DFT results

When a Sn substitutional on In (Sn_In) (next to 1 As and 3 P) in AsIn3NP (space group P3m1) (16.7% Sn) is calculated with r²SCAN, the length of lattice vector a is 4.029 Å, the length of lattice vector c is 19.92 Å, the ⟨dNN⟩ (dopant site, 4-fold coordination) is 2.605 Å and the relative change in volume per atom is 1.681 %. When Co2La2O3Se2 (space group I4/mmm) is calculated with GGA-PBEsol (remark: not the ground state), the length of lattice vector a is 3.989 Å, the length of lattice vector c is 18.13 Å, the crystal density is 6.927 g/cm³, the average nearest-neighbor distance is 2.290 Å and the shortest interatomic distance is 1.994 Å. In experiments on it, a = 4.071, c = 18.425 Å (295 K, powder X-ray diffraction). When CdSeTeZn (space group R3m) is calculated with GGA-PBEsol, the length of lattice vector a is 4.302 Å and the length of lattice vector c is 21.04 Å. When Al3As5Ga3Sb (space group P3m1) is calculated with GGA-PBE, the length of lattice vector a is 4.125 Å and the length of lattice vector c is 20.21 Å. We ran GGA-PBEsol on a Si substitutional on As (Si_As) (next to 1 Ga and 3 In) in AlAs3GaIn (space group P3m1) (1 in 12) and found that its length of lattice vector a is 4.092 Å, its length of lattice vector c is 10.14 Å, its ⟨dNN⟩ (dopant site, 4-fold coordination) is 2.498 Å and its relative change in volume per atom is -0.465 %. We ran GGA-PBE on a Ti substitutional on Sc (Ti_Sc) in Ge3La3Sc (space group P-6m2) (1 in 4) and found that its length of lattice vector a is 4.658 Å, its length of lattice vector c is 10.64 Å, its ⟨dNN⟩ (dopant site, 3-fold coordination) is 2.594 Å and its relative change in volume per atom is -1.074 %. We ran GGA-PBEsol on a Bi substitutional on In (Bi_In) in InLa3N (space group P4/mmm) (under -1.2% of biaxial strain in the (001) plane, 25% Bi) and found that its length of lattice vector a is 5.003 Å, its length of lattice vector c is 5.089 Å, its ⟨dNN⟩ (dopant site, 12-fold coordination) is 3.564 Å and its relative change in volume per atom is -0.125 %. We ran GGA-PBE on a Bi substitutional on Si (Bi_Si) (next to 2 Ge, 1 Pb and 1 Si) in Ge4PbSi3 (space group Pm) (16.7% Bi) and found that its length of lattice vector a is 7.298 Å, its b is 4.168 Å, its length of lattice vector c is 7.228 Å, its ⟨dNN⟩ (dopant site, 4-fold coordination) is 2.813 Å and its relative change in volume per atom is 5.321 %.